Calculated properties

Calculations on KI in Fm-3m (at 3 GPa) with PBEsol yield an atomic volume of 36.5 Å^3/atom. In the lab, KI (Fm-3m) at ambient pressure shows a volume of 44.09 Å³/atom (diffraction).

Calculations on ordered CsCl0.5Br0.5 in P4/mmm (+1.5% isotropic strain within the (001) plane) with r2SCAN yield an atomic volume of 38.9 Å^3/atom.